With DFT (PBE), we obtain for cubic strontium zirconate (space group Pm-3m) a theoretical electronic band gap of 3.38 eV.
Calculations on cubic lanthanum aluminate (space group Pm-3m) (+1.6% biaxial strain in the (001) plane) with CHGNet 0.3.0 (machine-learned potential) yield an E_strain of 5.810 meV atom⁻¹ and a mean in-plane stress σ∥ (positive = tensile) of 4.982 GPa.
With DFT (PBE), we obtain for Ca2O6TeTi (space group C2/m) a formation energy from the elements of -2.42 eV atom⁻¹.
Calculations on BaCaNbO6Ti (space group P4mm) (at 15 GPa) with DFT (PBE) yield a total density of states (TDOS) at EF of 0.193 states/eV per atom.
As measured, MnTiO3 (R3c) at ambient pressure has an ordered moment of 3.9 μB (for Mn, 2 K, neutron diffraction). With r2SCAN meta-GGA, we obtain for manganese titanate-II (at 2.5 GPa) a maximum site-projected spin moment of 4.438 Bohr magnetons.
Calculations on CuNiSn (space group I4/mmm) with PET-OMat-S (machine-learned potential) yield a C44 of 62.91 GPa, a Poisson's ratio νH in the Hill approximation of 0.323, an aggregate compressional wave velocity VP of 4.546 km/s, a polycrystalline transverse sound velocity of 2.327 km/s and a Debye temperature from elastic wave velocities of 314.4 K.
With r2SCAN meta-GGA, we obtain for Ba2CrMnO6 (space group P4/mmm) (remark: not the ground state) an electronic density of states near the Fermi level (within about 0.2 eV) of 0.369 states/eV per atom, a spin polarisation in the vicinity of the Fermi level of 100 % and a maximum site-projected spin moment of 2.670 Bohr magnetons.
Calculations on Br6GdNa3 (space group R3) (+1.5% uniaxial strain along [0001]) with DFT (PBE) yield a cell volume per atom of 32.6 Å³/atom.